* orthorhombic cupric oxide in Cmce, orthorhombic: rev-vdW-DF2 volume per atom 10.3 Å3/atom; vs measured: CuO (C2/c): volume = 9.85 Å³/atom (diffraction)
* tetragonal strontium ruthenium tantalum oxide (Sr2RuTaO6) in P4/mmm, tetragonal, +0.8% biaxial strain in the (001) plane: DFT-r2SCAN perpendicular strain ε_⊥ along the (001) normal -0.332 %
* rhombohedral magnesium aluminate in R3m, rhombohedral, -0.5% biaxial strain in the (0001) plane: DFT-PBE ε_s 8.8; vs measured: unstrained MgAl2O4 (spinel, Fd-3m): static permittivity = 8.3 (ceramic, at 1 MHz)
* tetragonal Co-Rh-Al compound CoRh4Al5 in P4/m, tetragonal, at 20 GPa: DFT-r2SCAN volume per atom 12.0 Å3/atom
* GeF2 in Pnma, -0.75% biaxial strain in the (001) plane: PBE+D3(BJ) strain energy per atom 0.288 meV per atom, avg. in-plane stress (+ = tension) -0.328 GPa
* tetragonal hafnium titanium silicide (HfTi2Si2) in I4/mmm, tetragonal, -1.2% biaxial strain in the (110) plane: DFT-PBE a-axis lattice constant 3.789 Å, c-axis lattice parameter 11.37 Å, crystallographic density D_x 6.725 g/cc, mean NN distance 2.505 Å, smallest first-neighbour distance of titanium 2.549 Å, longest Ti bond length in the first coordination shell 2.709 Å
* orthorhombic AsTe2I in Pmma, orthorhombic: PET-MAD-S 1.6 (machine-learned potential) lowest Γ-point phonon frequency excluding acoustic modes (imaginary reported as negative) -27.67 cm^-1
* face-centered cubic palladium, at 3 GPa: revTPSS N(E) within ~0.2 eV of E_F 2.053 states/eV per atom, average v_F 3.047 10⁵ m/s
* periclase (magnesium oxide), -1.6% biaxial strain in the (001) plane: PET-MAD-S 1.6 (machine-learned potential) strain energy per atom 5.540 meV per atom, avg. in-plane stress (+ = tension) -6.195 GPa
* orthorhombic neodymium cobalt boride (NdCoB2) in Pmn2_1, orthorhombic: PET-OMat-S (machine-learned potential) bulk modulus B 122 GPa
* rhombohedral yttrium indium gallium nitride (Y3InGaN5) in R3m, rhombohedral: SevenNet-l3i5 (machine-learned potential) bulk modulus B 180 GPa
* L12 Pt3In in Pm-3m, cubic: DFT-PBE bulk modulus B 197 GPa
* cubic Ni4TiGeO8 in F-43m, cubic, +0.75% biaxial strain in the (111) plane: DFT-PBEsol a-axis lattice constant 8.255 Å, crystallographic density D_x 5.708 g/cc, mean NN distance 1.881 Å, smallest first-neighbour distance of germanium 1.806 Å, longest Ge bond length in the first coordination shell 1.809 Å, perpendicular strain ε_⊥ along the (111) normal -0.788 %
* rhombohedral potassium tantalum sulfide (KTaS3) in R3m, rhombohedral: PET-OMAD-S (machine-learned potential) (remark: doubtful) lowest Γ-point phonon frequency excluding acoustic modes (imaginary reported as negative) 59.72 cm^-1
* TiBiFe2O6 in R3: DFT-r2SCAN (remark: not the ground state; doubtful: it includes the strain energy of another functional's geometry) formation energy -1.96 eV per atom
* cubic BeLa3PS4 in P-43m, cubic, +3.6% biaxial strain in the (111) plane, other dimensions held: PET-OMAD-S (machine-learned potential) strain energy per atom 30.28 meV per atom, avg. in-plane stress (+ = tension) 4.912 GPa
* hexagonal BaLa3Sb3S in P-6m2, hexagonal, at 3 GPa: DFT-PBE a-axis lattice constant 5.395 Å, c-axis lattice parameter 11.90 Å, crystallographic density D_x 5.268 g/cc, mean NN distance 2.992 Å, smallest first-neighbour distance of sulfur 2.786 Å, longest S bond length in the first coordination shell 3.115 Å
* trigonal InGa2As2Sb in P3m1, trigonal: PET-MAD-S 1.6 (machine-learned potential) formation energy -0.28 eV per atom
* orthorhombic magnesium mercury zinc telluride (MgHgZnTe3) in Imm2, orthorhombic, +1% uniaxial strain along [010]: PET-OMAD-S (machine-learned potential) strain energy per atom 0.389 meV per atom, uniaxial normal stress (compression negative) 0.410 GPa
* cubic Au-Ag-Sc compound AuAgSc2 in Fm-3m, cubic: DFT-PBEsol volume per atom 19.1 Å3/atom
* tetragonal Pd2BC2 in I4/mmm, tetragonal: DFT-PBE volume per atom 11.6 Å3/atom
* trigonal CdZnSSe in P3m1, trigonal: DFT-r2SCAN electron effective mass m* 0.14 m0
* chalcopyrite magnesium silicon nitride, +3% uniaxial strain along [110]: PET-OMAD-S+D3(BJ) (machine-learned potential) (remark: without LO-TO splitting) top zone-centre optical mode 869 cm^-1; vs measured: unstrained MgSiN2 (wurtzite-derived orthorhombic, Pna21): highest zone-centre phonon = 1026 cm⁻¹ (powder, Raman)
* tetragonal Ga2Al2PAs3 in P-4m2, tetragonal: DFT-PBEsol (remark: doubtful) average high-frequency dielectric constant 10.98, orientationally averaged refractive index in the long-wavelength limit 3.313